Calculated properties

Formula & Space group & Theory & Result & experiment \\
\hline
rhombohedral Mo2CuLi3O8 & R-3m, rhombohedral & DFT (PBEsol) & density ρ 4.50 g/cm³ & - \\
CeCoSi2 & Cmcm & r2SCAN meta-GGA & atomic volume 16.6 Å3/atom & - \\
W2Ni3Si & R-3m & r2SCAN meta-GGA & E_form -0.31 eV/atom & - \\
inverse perovskite Sr3SbN & - & HSE06 hybrid DFT & theoretical direct gap E_g^dir 0.96 eV; density ρ 4.77 g/cm³; E_compound − E_competing phases -117 meV/atom & band gap = 1.15 eV (powder, diffuse reflectance) \\